Formula, Symmetry, experimental value, Functional, Remark, Formation energy from the elements [eV/atom]
Sn₂CSi₅, Cmm2, -, r²SCAN, -, 0.4
LaC₆, Pm3̄m, -, GGA-PBEsol, -, 1.8
Na₃Eu₃GeAs₄, P6₃mc, -, PBE+U, -, -0.7
MgZnO₂, P4/mmm, -, MACE-MPA-0 (machine-learned potential), -, -2.1
iron(II) oxide (FeO), R3̄m, "FeO (Fm-3m): formation enthalpy -272 kJ/mol (powder, tabulated thermochemical value)", GGA-PBEsol, -, -0.9
B2 CoFe, -, -, GGA-PBE, -, -0.1
ZrAgSi₂, P4/nmm, -, GGA-PBE, doubtful: it includes the strain energy of another functional's geometry, -0.4
ZrWTe₈, P422, -, SCAN, doubtful: it includes the strain energy of another functional's geometry, -0.3
zirconium ditelluride (ZrTe₂), Pa3̄, "ZrTe2 (P-3m1): formation enthalpy -294.1 kJ/mol (powder, 298.15 K, fluorine combustion calorimetry)", GGA-PBE, doubtful: it includes the strain energy of another functional's geometry, -0.6
In₃PAs₂, I4̄m2, -, PET-OMAD-S (machine-learned potential), -, -0.2
yttrium monotelluride (YTe), P6̄m2, -, r²SCAN, -, -1.5
InAuSb2, P-4m2, -, LDA, -, 0.2
Y₃Sc₂InAs₆, P3m1, -, r²SCAN, -, -1.4
Mn₂BiSb₂O₇, Cmc2₁, -, PBE+U, -, -1.7
BiSbSe3, R3m, -, LDA, -, -0.3
Ba₂ZrTiO₆, P4/mmm, -, RPBE, -, -3.2